Calculated properties

When PtCu6 in P-1 is calculated with HSE06, the calculated VBM–CBM gap is 0.0 eV.
When the (10-10) GeTi2 surface in P6_3/mmc, no. 194 (11.6 Å film) is calculated with HSE06, the calculated VBM–CBM gap is 0.0 eV.
We ran PBEsol on Co5Si3 in Cmmm, no. 65 and found that its calculated VBM–CBM gap is 0.0 eV.
We ran revM06 on Cu4InGaAl2S8 in Amm2 and found that its calculated VBM–CBM gap is 3.8 eV.
When Pb2STe in C2/m, no. 12 is calculated with r2SCAN, the calculated VBM–CBM gap is 0.9 eV.
We ran HSE06 on the (100) surface of SrMg2PtSi in I4mm (11.0 Å film) and found that its calculated VBM–CBM gap is 0.0 eV.
When PdPtTe4 in C2/m, no. 12 is calculated with r2SCAN, the calculated VBM–CBM gap is 0.0 eV.
We ran vdW-DF-C09 on Se6VW2 in Cm, no. 8 and found that its calculated VBM–CBM gap is 0.0 eV.
We ran HSE06 on HfNi2Te3 in C2/m, no. 12 and found that its calculated VBM–CBM gap is 0.0 eV.
When the (010) AlGa4P3Sb2 surface in Cm, no. 8 (6.1 Å film) is calculated with optPBE-vdW, the calculated VBM–CBM gap is 0.3 eV.
When O6SnTi2 in P-31m, no. 162 is calculated with r2SCAN, the calculated VBM–CBM gap is 2.4 eV.
We ran r2SCAN on a thin film exposing the (110) face of AlMoRu2 (about 8 Å thick, with Pt for the outermost Ru) and found that its calculated VBM–CBM gap is 0.0 eV.
When the (110) InPd4Y5 surface in P4/mmm, no. 123 (7.4 Å film) is calculated with HSE06, the calculated VBM–CBM gap is 0.0 eV.
When the (110) BaSiSr surface in F-43m, no. 216 (10.9 Å film) is calculated with r2SCAN, the calculated VBM–CBM gap is 0.3 eV.
We ran PBEsol on Cd2CuMgO4 in Cmmm, no. 65 and found that its calculated VBM–CBM gap is 0.2 eV.
When Mg2Pb8S5Se4Te in Amm2, no. 38 is calculated with PBEsol, the calculated VBM–CBM gap is 0.3 eV.
When the (010) Al5CuPtSr surface in Imm2, no. 44 (18.2 Å film) is calculated with HSE06, the calculated VBM–CBM gap is 0.0 eV.
When the (010) surface of Li5NBr2 in Immm (6.0 Å film) is calculated with HSE06, the calculated VBM–CBM gap is 2.9 eV.
We ran HSE06 on the (001) Au8Cu2Mn surface in C2/m, no. 12 (12.1 Å film) and found that its calculated VBM–CBM gap is 0.0 eV.
When Fe2Hf3Si4 in C2/m is calculated with HSE06, the calculated VBM–CBM gap is 0.0 eV.
When an ultrathin sheet of Br2OV in Immm, no. 71 (2 layers) is calculated with TM, the calculated VBM–CBM gap is 0.2 eV.
When C40 Ge2V in P6_422, no. 181 is calculated with r2SCAN, the calculated VBM–CBM gap is 0.0 eV.
When Cd4FeOSe4 in I-4, no. 82 is calculated with PBEsol+DMFT, the calculated VBM–CBM gap is 0.4 eV.
We ran r2SCAN on an ultrathin sheet of O2Sn in P-3m1, no. 164 (2 layers) and found that its calculated VBM–CBM gap is 3.0 eV. In experiments on bulk O2Sn (rutile, P42/mnm), the band gap is 3.5 eV.
We ran HSEsol on Mo3Ti5 in Pmm2, no. 25 and found that its calculated VBM–CBM gap is 0.0 eV. Experimentally, Ti0.625Mo0.375 (alloy, bcc, Im-3m) has a band gap of 0 eV (a metal, no gap).
When AlAsInSb in P3m1, no. 156 is calculated with PBE0, the calculated VBM–CBM gap is 1.3 eV.
We ran PBEsol on a (001) film of Rh2Ni3 (about 13 Å thick ({110} on the underlying cubic axes), with Pt for the outermost Ni) and found that its calculated VBM–CBM gap is 0.0 eV.
We ran HSE06 on the (11-20) surface of BaCu2Se2 in P-3m1 (4.2 Å film) and found that its calculated VBM–CBM gap is 2.0 eV. In experiments on bulk BaCu2Se2 (Pnma), the band gap is 1.63 eV (diffuse reflectance).
When AgN2NaO4 in Fdd2, no. 43 is calculated with HSE06 (remark: doubtful: it relaxed to a cell whose proportions differ from the given one's by over 8%), the calculated VBM–CBM gap is 4.2 eV.
When the (001) Ag2GeK2S4 surface in Fddd, no. 70 (5.2 Å film) is calculated with HSE12s, the calculated VBM–CBM gap is 3.6 eV.
When As3Ga5NP in Imm2, no. 44 is calculated with r2SCAN+D3(BJ)-ATM, the calculated VBM–CBM gap is 0.5 eV.
When the (110) surface of half-Heusler HfPtPb in F-43m (6.8 Å film) is calculated with TASK, the calculated VBM–CBM gap is 0.0 eV.